First-principles data

In the lab, Pb0.8Sn0.2Te (alloy, Fm-3m) shows a band gap of 0.21 eV (300 K, p-type, electrolyte contact, near-surface region, capacitance-voltage extrapolation). Within HSE06 hybrid DFT, Pb4SnTe5 (R-3m) (-3% biaxial strain in the (0001) plane, other dimensions held) is found to have a calculated bandgap energy of 0.56 eV.
La$_{3}$P$_{2}$Se (Immm) was studied in GGA-PBEsol, where its formation enthalpy equals -1.78 eV per atom.
Experimentally, unstrained P (orthorhombic black phosphorus (A17), Cmce) has a band gap of 0.35 eV. Within mTASK, phosphorus (Amm2) (under biaxial strain of +2% in the (001) plane, other dimensions fixed) is found to have a calculated bandgap energy of 1.82 eV.
Within optB86b-vdW+SOC, Fe$_{3}$Cu$_{4}$Ga (P4/mmm) is found to have a D(E) averaged from about 0.2 eV below to about 0.2 eV above E$_{F}$ of 0.690 states/eV per atom, a maximum local spin moment of 2.691 μ_B and a maximum absolute m$_{orb}$ over all atomic sites of 0.059 μ_B.
Within HISS, Mg6HfO8 (Fm-3m) is found to have a calculated bandgap energy of 7.48 eV.
MoNAs (Cmc2$_{1}$) was studied in vdW-DF3-opt2 (remark: doubtful: it includes the strain energy of another functional's geometry), where its formation enthalpy equals -0.17 eV per atom.
In the lab, unstrained GeBi2Te4 (R-3m) shows a band gap of 0.2 eV (0 K). Within vdW-DF3-opt1, GeBi$_{2}$Te$_{4}$ (R$\bar{3}$m) (uniaxial strain ε = +0.75% along [1$\bar{1}$00]) is found to have a calculated minimum direct band gap of 0.614 eV.
BaHgSe$_{2}$ (Amm2) (+2% [100] uniaxial strain, lateral dimensions fixed) was studied in GGA-PBEsol, where its lowest zone-center optical phonon frequency (negative if imaginary) equals 25.33 cm⁻¹.
Within HSEsol, AlB$_{3}$P$_{2}$As$_{2}$ (P3m1) is found to have a D(E) averaged from about 0.2 eV below to about 0.2 eV above E$_{F}$ of 0.087 states/eV per atom, a VRH shear modulus G of 89.95 GPa, an isotropic Young's modulus in the Voigt–Reuss–Hill (VRH) scheme of 218.6 GPa, an elastic modulus C$_{11}$ of 242.4 GPa, an elastic modulus C$_{12}$ of 65.12 GPa and an elastic modulus C$_{13}$ of 46.18 GPa.
Experiment gives Mg2Si (Fm-3m) a volume of 21.22 Å³/atom (diffraction). Within PET-OMAD-S (machine-learned potential), magnesium silicide (P4/nmm) is found to have a cell volume per atom of 19.7 Å³ per atom.
Within HSE06 hybrid DFT, Cs$_{3}$Rb$_{5}$Se$_{4}$ (Pm) is found to have a lowest zone-center optical phonon frequency (negative if imaginary) of 21.23 cm⁻¹.
TaSiP (P4/nmm) was studied in r2SCAN+SOC, where its cell volume per atom equals 15.1 Å³ per atom.
Within PET-OMAD-S (machine-learned potential), Cd$_{2}$Hg$_{2}$SeTe$_{3}$ (R3m) is found to have an elastic modulus C$_{44}$ of 10.53 GPa, a polycrystalline Poisson's ratio ν (Hill average) of 0.371, an aggregate compressional wave velocity V$_{P}$ of 2.911 km/s, a polycrystalline transverse sound velocity of 1.316 km/s and a Debye temperature from elastic wave velocities of 137.9 K.
RbYS2 (P-3m1) was studied in r2SCAN meta-GGA, where its lowest zone-center optical phonon frequency (negative if imaginary) equals 61.95 cm⁻¹, its direction-averaged lattice contribution to the thermal conductivity at 300 K equals 4.260 W/m-K, its lattice contribution to the thermal conductivity normal to the c axis at 300 K equals 5.049 W/m-K, its κ$_{L}$ along the c axis at 300 K equals 2.682 W/m-K and its Tr(κ$_{L}$)/3 at 300 K with zero isotopic mass variance equals 4.297 W/m-K.
Within HSE06 hybrid DFT, ZnPd$_{2}$Cu (Fm$\bar{3}$m) (under biaxial strain of +1.6% in the (110) plane, other dimensions fixed) is found to have a calculated bandgap energy of 0.00 eV.
Within r2SCAN+D3(BJ)-ATM, BeZnTe$_{2}$ (Pmn2$_{1}$) (uniaxial strain ε = +1.2% along [001]) is found to have an orientationally averaged electronic relative permittivity ε$_{r}$,∞ of 7.370 and a long-wavelength refractive index n$_{∞}$ averaged over polarisation directions of 2.715.
Within PET-OMat-S (machine-learned potential), Ru$_{2}$Cu$_{2}$Co (Immm) is found to have a K$_{0}$ of 195 GPa.
Ni2Cu2Ge (P-3m1) was studied in r2SCAN meta-GGA, where its product of resistivity and electron mean free path along the c direction equals 8.758 10⁻¹⁶ Ω m².
TaMoInC (P-6m2) was studied in PET-MAD-S 1.6 (machine-learned potential), where its cell volume per atom equals 15.2 Å³ per atom.
MoSbBi (I4/mmm) (at 4 GPa) was studied in vdW-DF-cx (remark: doubtful), where its D(E) averaged from about 0.2 eV below to about 0.2 eV above E$_{F}$ equals 0.579 states/eV per atom.
TaPt (Cmcm) was studied in BEEF-vdW, where its lowest zone-center optical phonon frequency (negative if imaginary) equals 83.51 cm⁻¹.
W$_{2}$MoGeC$_{4}$ (P3m1) was studied in GGA-PBEsol, where its elastic modulus C$_{33}$ equals 432.5 GPa, its elastic modulus C$_{44}$ equals 37.16 GPa, its polycrystalline Poisson's ratio ν (Hill average) equals 0.386, its aggregate compressional wave velocity V$_{P}$ equals 5.575 km/s, its polycrystalline transverse sound velocity equals 2.399 km/s and its Debye temperature from elastic wave velocities equals 348.6 K.
Sn$_{3}$Si$_{2}$Ge (Imm2) ((001) in-plane biaxial strain of -1.5%) was studied in PBE0-1/3, where its cell volume per atom equals 26.6 Å³ per atom.
Within r2SCAN meta-GGA, Sn6SiO8 (F-43m) (+2.25% shear strain between [110] and [001]) (remark: without LO-TO splitting) is found to have a highest Γ-point phonon frequency of 886 cm⁻¹.